Simulation summary

monoclinic WMoS3Se [Cm] by r2SCAN+D3(BJ) => calculated band gap 0.96 eV
1T-ZrSe2 [P-3m1], on the lattice of SnSe2 by PBE+D3(BJ) => bulk modulus 29 GPa
B2 RuZr by LAK => formation energy -0.77 eV/atom; vs expt.: formation enthalpy = -137 kJ/mol (calorimetry)
tetragonal GaAlBi2 [P-4m2], sheared by +1.5% between the [100] and [001] axes by GGA-PBE => energy relative to the unstrained cell 0.482 meV/atom, shear stress 0.340 GPa
trigonal YScAlN3 [P3m1] by GGA-PBEsol => bulk modulus 203 GPa
Cs2HgGeBr6 [P4/mmm] by SevenNet-l3i5 (machine-learned potential) => volume 36.2 Å³/atom
Nb4Te3 [R-3m] by PET-OMat-S (machine-learned potential) => formation energy 0.08 eV/atom
CuAu-ordered GaInP2 [P-4m2] by GGA-PBEsol (remark: doubtful) => static dielectric constant 13.9